DFT results

GGA-PBE gives rock-salt HfN (space group Fm-3m, No. 225) (remark: without LO-TO splitting) a maximum zone-center phonon frequency (no LO-TO splitting) of 480 cm^-1.
GGA-PBE predicts that Cs4TlF5 (space group C2/m) (remark: doubtful) has a mh* (harmonic average over directions) of 6.990 m_e.
GW (G0W0 from PBE) gives ordered AlP0.5Sb0.5 (space group R3m, No. 160) (-3% axial strain in the [0001] direction) a calculated lowest direct bandgap of 1.141 eV.
SevenNet-0 (machine-learned potential) gives Hg3SSeTe (space group P3m1, No. 156) a second-order elastic constant C44 of 7.42 GPa, a VRH Poisson's ratio of 0.398, a longitudinal wave velocity of the polycrystalline aggregate of 2.613 km/s, a S-wave velocity of the polycrystalline material of 1.074 km/s and a Debye temperature (elastic) of 114.5 K.
GGA-PBEsol gives a two-dimensional crystal of ZnCd2Cl6 (lattice parameters set to Mg2ZnCl6 values) an electron affinity χ of 3.75 eV.
GGA-PBE gives cubic TiO2 (space group Fm-3m, No. 225) a calculated lowest direct bandgap of 1.792 eV. Measurements on TiO2 (anatase, I41/amd) find a smallest direct gap of 3.98 eV (experiment quoted from earlier work).
PET-OMat-S (machine-learned potential) predicts that ordered CsGeCl1.5Br1.5 (space group P-4m2, No. 115) has an average volume per atom of 33.1 Å³ per atom.
GGA-PBEsol gives Zn3Mg4O7 (space group R-3m, No. 166) (+1.5% axial strain in the [0001] direction) an average transverse strain of -0.324 %.
LDA gives PrZnSbO (space group P4/nmm) a unit-cell edge length a of 4.050 angstrom, a cell length c of 9.289 angstrom, a mass per unit volume of 7.500 g/cm3 and a mean nearest-neighbour distance of 2.493 angstrom. When it is measured, a = 4.188 Å (293 K, Guinier powder X-ray diffraction).
PBE+U predicts that Fe6Mn6EuB6 (space group R-3m, No. 166) has an average volume per atom of 10.8 Å³ per atom.
PBE0@PBE gives GaY2N3 (space group P3m1) a calculated bandgap energy of 2.12 eV.
GGA-PBE predicts that ordered Ge0.2Si0.8 (space group C2/m, No. 12) (+3% axial strain in the [010] direction) has a mh* (harmonic average over directions) of 0.193 m_e, a strain energy of 8.421 meV atom⁻¹ and a σ (uniaxial, tension positive) of 4.249 GPa.
r²SCAN gives ordered Cs0.5Rb0.5SnBr3 (space group P4/mmm, No. 123) (under biaxial strain of +3% in the (100) plane) an average in-plane stress (tensile positive) of 1.381 GPa.
PET-OMat-S (machine-learned potential) predicts that Zn5Ce (space group P6/mmm, No. 191) has an average volume per atom of 17.8 Å³ per atom. When Zn5Ce (P6/mmm) is measured, the volume is 18.21 Å³/atom (diffraction).
MACE-MPA-0 (machine-learned potential) gives WTi2Si2Ge4 (space group C2, No. 5) (+2.4% axial strain in the [010] direction) a strain energy of 5.868 meV atom⁻¹ and a σ (uniaxial, tension positive) of 4.943 GPa.
GGA-PBEsol gives LuLaSi2O7 (space group C2, No. 5) an average volume per atom of 13.4 Å³ per atom.